Computed values

Fe11Si (space group Cmmm)
functional: GGA-PBEsol
calculated band gap E_g: 0.00 eV

HfBa2OS3 (space group Immm, orthorhombic), (001) biaxial strain, ε_∥ = +1%, ε_⊥ = 0
functional: GW (G₀W₀@r2SCAN)
calculated band gap E_g: 3.14 eV

CoCa8 (space group Fm-3m, cubic), +0.75% uniaxial deformation along [110]
functional: HSE06 hybrid DFT
calculated band gap E_g: 0.00 eV

SnHf3S5Te3 (space group P3m1, trigonal)
functional: rev-vdW-DF2
calculated band gap E_g: 0.00 eV

Hf4Ti2SiGe3 (space group Amm2)
functional: BLYP
calculated band gap E_g: 0.00 eV

NbTaZn4O9 (space group P3c1, trigonal)
functional: HSE06 hybrid DFT
calculated band gap E_g: 4.49 eV

CsGeO6Br (space group P312, trigonal), at the lattice parameters of CsGeO6I
functional: LC-ωPBE
calculated band gap E_g: 8.50 eV

Sn2Mn2Lu (space group I4/mmm, tetragonal), (100) biaxial strain, ε = -1.5%
functional: HISS
remark: not the ground state
calculated band gap E_g: 0.00 eV

ordered HfTe1.25S0.75 (space group Cm, monoclinic)
functional: HISS+SOC
remark: doubtful: so small a gap may close between the k-points
calculated band gap E_g: 0.06 eV

tristrontium tungstate (space group C2/m, monoclinic)
functional: r2SCAN0
calculated band gap E_g: 5.48 eV

FeAu2In (space group Pmmm), -1.5% uniaxial strain along [100]
functional: r2SCAN meta-GGA
calculated band gap E_g: 0.00 eV

Ti2CaO5 (space group P-1, triclinic)
functional: r2SCAN0
calculated band gap E_g: 5.54 eV

Ga2LaAg3O6 (space group C2/m, monoclinic)
functional: r2SCANh+SOC
calculated band gap E_g: 2.13 eV

Ni2Sr2As2N (space group C2/m, monoclinic), +2% uniaxial deformation along [001]
functional: HSE06 hybrid DFT
calculated band gap E_g: 0.00 eV

Pd3Fe2Mn2 (space group Imm2, orthorhombic), shear strain of +2.25% between the [100] and [010] directions
functional: HSE06 hybrid DFT
calculated band gap E_g: 0.00 eV

Sn6AgNi2 (space group C2/m, monoclinic), (001) biaxial strain, ε_∥ = +1.5%, ε_⊥ = 0
functional: vdW-DF-cx
calculated band gap E_g: 0.00 eV

Ga2In4Se5S (space group P3m1, trigonal), +1.2% uniaxial deformation along [1-100]
functional: TASK
calculated band gap E_g: 1.55 eV

SnTa2ZrSe8 (space group P2/m, monoclinic), +2% uniaxial deformation along [010]
functional: HSE06 hybrid DFT
calculated band gap E_g: 0.00 eV

Al6Cu3Ni2Co (space group Pm, monoclinic), (001) biaxial strain, ε = +3%
functional: GGA-PBEsol
calculated band gap E_g: 0.00 eV

Ga2Zn3CdAg2S8 (space group P1, triclinic), +3% uniaxial deformation along [010]
functional: HLE17
calculated band gap E_g: 2.44 eV

tetragonal yttrium niobate (space group I4_1/a, tetragonal), pressure: 8 GPa
functional: HSE06 hybrid DFT
calculated band gap E_g: 5.56 eV
observed: YNbO4 (C2/c) at ambient pressure: band gap 4.4 eV (transmittance)

Bi3SnGaZn (space group Imm2, orthorhombic), shear strain of +2.25% between the [001] and [100] directions
functional: HSEsol
calculated band gap E_g: 0.00 eV

BiYRbH (space group R3m, rhombohedral), at the lattice parameters of RbInBiH
functional: HSE06 hybrid DFT
calculated band gap E_g: 2.12 eV

cuprous telluride (space group Cmcm, orthorhombic), (010) biaxial strain, ε = -2%
functional: HSE06+D3(BJ)
calculated band gap E_g: 0.00 eV
observed: unstrained Cu2Te (phase not stated): optical gap 1.04 eV (optical)